crystal & symmetry & case & method & remark & result & expt. \\
\hline
indium gallium phosphide (In$_{3}$GaP$_{4}$) & P$\bar{4}$3m & uniaxial ε_[110] = -3%, ε$_{⊥}$ = 0 & MACE-MPA-0+D3(BJ) (machine-learned potential) & - & energy relative to the unstrained cell 9.085 meV/atom; uniaxial stress, positive in tension -4.075 GPa & - \\
AgCu$_{2}$Sn intermetallic & F$\bar{4}$3m & under an applied pressure of 4 GPa & GGA-PBEsol & - & volume 15.0 Å³/atom & - \\
MgSn2O4 & R3m & - & r²SCAN & doubtful: it includes the strain energy of another functional's geometry & energy relative to the Imma structure 153.5 meV/atom & - \\
tin germanide (SnGe) & F$\bar{4}$3m & under an applied pressure of 4.5 GPa & PET-OMat-S (machine-learned potential) & without LO-TO splitting & highest zone-center phonon 244 cm-1 & - \\
MgZnO2 & P3m1 & +2% biaxial strain in the (0001) plane & GGA-PBEsol & - & calculated smallest direct gap 1.620 eV & MgZnO2 (alloy, P63mc): band gap 4.5 eV (film) \\
germanium monosulfide (GeS) & P6$_{3}$/mmc & - & MACE-MPA-0 (machine-learned potential) & doubtful: it includes the strain energy of another functional's geometry & energy relative to the Cmcm structure 60.68 meV/atom & - \\
lead titanate (PbTiO$_{3}$) & Pm$\bar{3}$m & at the lattice parameters of PbHfO$_{3}$ & PET-OMat-S (machine-learned potential) & - & longitudinal speed of sound in a polycrystal 4.847 km/s; transverse speed of sound in a polycrystal 2.807 km/s; elastic Debye temperature 381.9 K & unstrained PbTiO3 (P4mm): Debye temperature 337 K (polycrystal, calorimetric, specific heat) \\
potassium bismuth tin oxide (KBiSn$_{2}$O$_{6}$) & Amm2 & uniaxial [010] strain of +2% & DFT-LDA & - & electron effective mass 0.31 m_e & - \\